Calculated properties

Q: What does LDA give for ordered Mg₀.₂₅Cd₀.₂₅Zn₀.₅Te (P3m1) (remark: doubtful: it includes the strain energy of another functional's geometry)?
A: The ΔE_f is -0.5 eV atom⁻¹.

Q: What does HSE12 give for a (100) slab of IrMgGe (P4/nmm) (12.2 Å thin film)?
A: The electronic density of states near the Fermi level (within about 0.2 eV) is 0.286 states/eV per atom.

Task: estimate the r²SCAN result for In_Zr in Rh₂ZrSc (Fm-3m) (1 out of 8).
Answer: substitution energy E_sub 0.1 eV

Q: What does HSE03 give for a (110) slab of NaCl-type SnSe (12.6 Å thin film)?
A: The EA is 3.9 eV.
When SnSe (orthorhombic (GeS-type, Pnma)) is measured, the electron affinity is 4.03 eV ((100) face, photoemission plus optical absorption).

Q: What does PET-OMat-S (machine-learned potential) give for ordered Mo₀.₅W₀.₅Ni₄ (P2/m) (remark: doubtful)?
A: The mixing enthalpy with respect to R-3m MoNi₄ and R-3m WNi₄ is -1.044 meV/atom.

Task: estimate the HSEsol result for a (110) slab of Zn₄Ni₅Cr (P4/mmm) (3.6 Å thin film).
Answer: work function 4.5 eV

Task: estimate the r²SCAN+rVV10 result for Mn_Hf in CdI2-type HfS₂ (1 out of 9).
Answer: substitution energy E_sub 3.6 eV

Q: What does HSE give for a film with its surfaces parallel to the (100) planes of GaPd₂Mn (t_film ≈ 8 Å, surface ∥ parent {110}_tet, Al replacing the outermost Ga)?
A: The net magnetization is 1.2 Bohr magnetons per atom.

Task: estimate the optPBE-vdW result for Al₃PAs₂ (C2).
Answer: calculated bandgap energy 1.4 eV

Task: estimate the r²SCAN result for a (100) slab of FeMnBaAs₂ (I-4m2) (5.9 Å thin film).
Answer: surface energy σ 0.9 J/m2

Q: What does optPBE-vdW give for neutral La_Sr in Cu₉LaSr₂ (C2/m) (vs. pure elements, 36 atoms/cell) (remark: doubtful: it includes the strain energy of another functional's geometry)?
A: The formation enthalpy is -0.3 eV.

Task: estimate the r²SCAN result for AlNiScO₄ (Imma) (remark: not the ground state).
Answer: a 5.841 angstrom, b-axis lattice constant 6.018 angstrom and c 8.263 angstrom

Q: What does HSE give for Sb_As (site 3 of 4) in ordered In₀.₇₅Ga₀.₂₅P₀.₅As₀.₅ (R3m) (1 out of 12)?
A: The substitution energy E_sub is 0.7 eV.

Task: estimate the r²SCAN result for a (10-11) slab of Mo₆Nb (R-3m) (7.6 Å thin film).
Answer: electronic density of states near the Fermi level (within about 0.2 eV) 0.907 states/eV per atom

Task: estimate the r²SCAN result for a (001) slab of Pb₃SeTe₂ (Immm) (20.1 Å thin film).
Answer: E_vac − E_VBM 4.7 eV

Task: estimate the r²SCAN+D4 result for a 2D slab of SbSeCl (R-3m) (3 monolayers) (remark: doubtful).
Answer: E_vac − E_VBM 6.5 eV

Q: What does r²SCAN give for a (010) slab of GaY₆Te₅ (C2/m) (6.4 Å thin film)?
A: The electronic density of states near the Fermi level (within about 0.2 eV) is 0.526 states/eV per atom.

Task: estimate the GGA-PBEsol result for ScPd7As2 (I4/mmm).
Answer: electronic density of states near the Fermi level (within about 0.4 eV) 0.380 states/eV per atom

Task: estimate the HSE result for a (110) slab of RhTlFr₂F₆ (Fm-3m) (6.5 Å thin film).
Answer: average nearest-neighbor distance 2.230 angstrom, distance between the top and bottom atomic planes of the slab 5.108 angstrom and minimum nearest-neighbour distance 1.945 angstrom

Q: What does HISS give for a (110) slab of Zn₂RuSc₂ (I4/mmm) (4.5 Å thin film)?
A: The calculated bandgap energy is 0.0 eV.

Task: estimate the mBEEF result for ordered Bi₂Se₀.₅Te₂.₅ (C2/m) (remark: doubtful: it includes the strain energy of another functional's geometry).
Answer: ΔE_f -0.1 eV atom⁻¹

Task: estimate the r²SCAN+rVV10 result for Sn4GeSi3 (Amm2).
Answer: calculated widest band gap in the vicinity of the Fermi level 0.241 eV and calculated energy gap between occupied and unoccupied states 0.241 eV

Q: What does r²SCAN give for AlCuNb (I4mm)?
A: The a is 2.885 angstrom, the c is 10.59 angstrom, the mass density is 6.911 g/cc, the average nearest-neighbor distance is 2.592 angstrom and the minimum nearest-neighbour distance is 2.505 angstrom.

Task: estimate the r²SCAN result for NiPtCo₃Fe₅ (P4mm).
Answer: electronic density of states near the Fermi level (within about 0.2 eV) 0.568 states/eV per atom, spin polarization near E_F -55.88 % and maximum spin magnetic moment on a single atom 3.261 Bohr magnetons